{"compound": "Ga2AlAs3", "space_group": "Imm2", "system": "+1% biaxial strain in the (001) plane", "method": "SevenNet-l3i5 (machine-learned potential)", "lowest zone-center optical phonon frequency (negative if imaginary) [cm-1]": 83.24}
{"compound": "W₄S₅Se₃", "space_group": "P3m1, no. 156", "system": "biaxial ε_∥ = -1%, (0001) plane", "method": "GFN1-xTB (tight binding)", "theoretical minimum direct band gap [eV]": 1.499}
{"compound": "TiTa₂NbCo₈", "space_group": "R3m, no. 160", "system": "under uniaxial strain of -0.8% in the [0001] direction", "method": "PBEsol", "net magnetic moment μ [μ_B/atom]": 0.10}
{"compound": "CdSnGe₂O₇", "space_group": "C2, no. 5", "system": "under uniaxial strain of +1% in the [100] direction", "method": "MACE-MPA-0 (machine-learned potential)", "E(ε) − E(0) [meV/atom]": 0.494, "uniaxial stress (+ tensile, − compressive) [GPa]": 1.180}
{"compound": "perovskite barium tin oxide", "method": "PBEsol", "volumetric mass density [g/cc]": 7.153, "⟨d_NN⟩ [Å]": 2.237, "lattice constant a [Å]": 4.133, "⟨d⟩ from the Ba site to its 12 NNs [Å]": 2.922, "experiment": "density = 7.24 g/cm³ (cubic, 298 K), a = 4.11 Å (cubic)"}
{"compound": "InAlP₂", "space_group": "P4̄m2, no. 115", "system": "under uniaxial strain of -2% in the [001] direction", "method": "GLLB-SC", "theoretical bandgap [eV]": 2.84, "experiment": "In0.5Al0.5P (zincblende random alloy, F-43m): smallest direct gap = 2.6 eV (film, low-temperature optical absorption)"}
{"compound": "2H-tungsten(IV) selenide", "system": "biaxial ε_∥ = +2%, (0001) plane", "method": "MACE-MPA-0+D3(BJ) (machine-learned potential)", "mean atomic volume [A^3/atom]": 21.3, "experiment": "unstrained WSe2 (P63/mmc): volume = 20.26 Å³/atom (diffraction)"}
{"compound": "ZrWO5", "space_group": "Pm", "method": "GLLB-SC", "hole effective mass (harmonic mean over directions) [m0]": 2.210}
{"compound": "GeC7", "space_group": "P-43m", "system": "+0.5% biaxial strain in the (001) plane", "method": "r2SCAN", "mean atomic volume [A^3/atom]": 7.2}
{"compound": "PbCaZr2O6", "space_group": "Cmmm", "method": "PBE", "theoretical bandgap [eV]": 2.98}
{"compound": "Ge4S7Se", "space_group": "R3m", "method": "HSEsol", "remark": "doubtful: the step to a band edge, which was taken from another method's bands, may not hold here", "theoretical minimum direct band gap [eV]": 0.853}
{"compound": "LiErSe₂", "space_group": "R3̄m, no. 166", "method": "LDA", "remark": "doubtful", "D(E) averaged from about 0.2 eV below to about 0.2 eV above E_F [states/eV per atom]": 3.945, "spin polarisation near the Fermi level [%]": -96.14}
{"compound": "NaZn₂BO₃F₂", "space_group": "R3̄c, no. 167", "system": "P = 5 GPa", "method": "r2SCAN", "mean atomic volume [A^3/atom]": 11.3}
{"compound": "TiSi (titanium monosilicide)", "space_group": "Cmmm, no. 65", "system": "biaxial ε_∥ = +1%, (010) plane", "method": "r2SCAN", "mean atomic volume [A^3/atom]": 14.5}
{"compound": "AlTaO₄ (aluminium tantalate)", "space_group": "P6̄m2, no. 187", "method": "PBEsol", "remark": "doubtful: it includes the strain energy of another functional's geometry", "enthalpy of formation [eV per atom]": -2.11}
{"compound": "R8 germanium", "space_group": "R3̄, no. 148", "method": "r2SCAN", "D(E) averaged from about 0.2 eV below to about 0.2 eV above E_F [states/eV per atom]": 0.097}